Simulation summary

TiSnS4 (C2/m) by LDA (remark: doubtful) -> density of states within about 0.2 eV of the Fermi level 0.204 states/eV per atom
gray tin (Sn) by PBEsol (remark: without LO-TO splitting) -> top optical phonon 184 cm⁻¹ [observed: Sn (diamond cubic (alpha-Sn), Fd-3m): highest zone-centre phonon 198 cm⁻¹ (film, 300 K, Raman spectroscopy)]
Sr2TiSnO6 (I4/m), +0.8% uniaxial strain along [100] by PBEsol -> energy relative to the unstrained cell 0.554 meV/atom, uniaxial stress, positive in tension 1.787 GPa
PbNiCl4 (C2/m, monoclinic) by rev-vdW-DF2 -> lattice constant a 11.34 Å, lattice constant b 3.737 Å, lattice constant c 7.040 Å, density 4.692 g/cm³, mean distance to the nearest neighbour 2.501 Å, β of the conventional cell 104.6 °